crystal	symmetry	system	functional	remark	E$_{form}$ [eV per atom]	observed
AlAs$_3$GaIn	P3m1	-	r²SCAN	doubtful: it includes the strain energy of another functional's geometry	-0.46	-
CdO$_7$Zn$_6$	Imm2	-	PBEsol	-	-1.41	-
ordered Sc$_{0.5}$In$_{0.5}$N	R-3m	-	r²SCAN	doubtful: it includes the strain energy of another functional's geometry	-1.07	-
GeSSe	P3m1	-	LDA	-	-0.23	-
HfTiNb2N4	P2/m	-	rev-vdW-DF2	doubtful: it includes the strain energy of another functional's geometry	-1.57	-
GePbSeTe	P4/mmm	-	PBEsol	-	-0.17	-
ordered W$_{0.5}$Mo$_{0.5}$O$_3$	P2$_1$/m	-	rev-vdW-DF2	-	-2.15	-
Ga$_2$O$_4$Pb	Cc	-	PBEsol	-	-1.73	-
Mn$_2$O$_9$SrTi$_2$	Pmmn	-	PBE+U	-	-2.75	-
Mg2CuO3	Immm	-	SevenNet-l3i5 (machine-learned potential)	-	-1.91	-
ThIrAl	P-62m	-	LAK	doubtful: it includes the strain energy of another functional's geometry	-1.10	-
CoAl	P63/mmc	spins ferromagnetic	PBEsol	-	-0.26	CoAl (Pm-3m): formation enthalpy -110 kJ/mol (thermochemical measurement)
Lu2GdNi6Al9	P6/mmm	-	PBE+U	-	-0.64	-
1T-PtS2	P-3m1	-	rVV10	-	-0.47	formation enthalpy -108.8 kJ/mol
NiBN2	P-6m2	-	LDA	-	0.08	-
Li$_2$NbO$_6$V	Fm-3m	-	rSCAN	-	-2.40	-
NiAg	Pm-3m	-	PBE	-	0.34	-
O$_4$SiZr	Fmmm	-	PBE	-	-2.98	O4SiZr (phase not stated): formation enthalpy -2034.7 kJ/mol, or -3.5147 eV/atom (298 K)
BaSr2Pb3O9	P-3m1	-	PBEsol	doubtful: it includes the strain energy of another functional's geometry	-1.74	-
Au$_4$InSb	R3	-	PET-OMat-S (machine-learned potential)	-	-0.05	-
ordered Ge$_{1.5}$Si$_{1.5}$N$_4$	Pm	-	PBE	-	-0.55	-
MoNbPt$_2$	Pmm2	-	MACE-MPA-0 (machine-learned potential)	-	-0.48	-
Si$_8$Ti$_3$W	Amm2	-	SCAN	doubtful: it includes the strain energy of another functional's geometry	-0.21	-
ordered CrW$_{0.5}$Mo$_{0.5}$N$_2$	P3m1	-	r²SCAN	doubtful: it includes the strain energy of another functional's geometry	-0.44	-
monoclinic Mg4Hg2SeSTe4	C2, monoclinic	-	LDA	doubtful: it includes the strain energy of another functional's geometry	-0.69	-
CoTi	Pm-3m	-	AM05	not the ground state	-0.38	formation enthalpy -82.6 kJ/mol, or -0.428 eV/atom (298 K, direct synthesis calorimetry)
ordered K$_{0.5}$Rb$_{0.5}$SnI$_3$	P4/mmm	-	PBE+D3(BJ)	-	-1.15	-
MoS$_8$TaW$_2$	Pmm2	-	PBE	doubtful: it includes the strain energy of another functional's geometry	-0.92	-
ordered Mn$_2$In$_{0.5}$Al$_{0.5}$C	P-6m2	-	PBEsol	-	-0.12	-
AlBiLuO$_6$Sc	R3	-	r²SCAN	-	-2.94	-
CrFe$_2$Li$_3$O$_6$	C2/m	-	PBE+U	-	-2.11	-
Ag$_2$CoF$_7$Ga	Imma	-	PBE+U	-	-2.17	-